Simulation summary

Ga₇AsSb₆ [R3m, No. 160] was studied in DFT (r2SCAN), where its lattice constant a equals 4.294 Å and its lattice constant c equals 73.56 Å.

In the lab, GeSe (orthorhombic (GeS-type, Pnma)) shows an ionisation energy of 5.47 eV (photoemission). A freestanding sheet of alpha-germanium monoselenide [Pnma, No. 62] (1 layer) was studied in DFT (r2SCAN), where its ionization potential equals 4.6 eV.